Computed values

* Ta$_3$N$_5$ (Cmcm): DFT-PBEsol energy of formation -1.15 eV per atom [measured: formation enthalpy = -849.8 kJ/mol, or -1.101 eV/atom (powder, high-temperature oxide melt drop solution calorimetry)]
* Hf2NiGa (P4/mmm): DFT (r2SCAN) energy of formation -0.38 eV per atom
* Mg$_2$RuGa (Imm2): SCAN (remark: doubtful: it includes the strain energy of another functional's geometry) energy of formation -0.28 eV per atom
* Y3Zn2Al (P4/mmm): DFT-PBEsol energy of formation -0.39 eV per atom
* BeHg$_4$S$_4$Te (R3m): hybrid DFT (HSE06) energy of formation -0.29 eV per atom
* Pb$_2$CdSnTe$_4$ (R$\bar{3}$m): DFT (LDA) (remark: doubtful: it includes the strain energy of another functional's geometry) energy of formation -0.29 eV per atom
* Si$_5$C (Imm2): revTPSS (remark: doubtful: it includes the strain energy of another functional's geometry) energy of formation 0.09 eV per atom
* SrLaAu$_2$P$_2$ (P$\bar{3}$m1): vdW-DF-cx energy of formation -0.99 eV per atom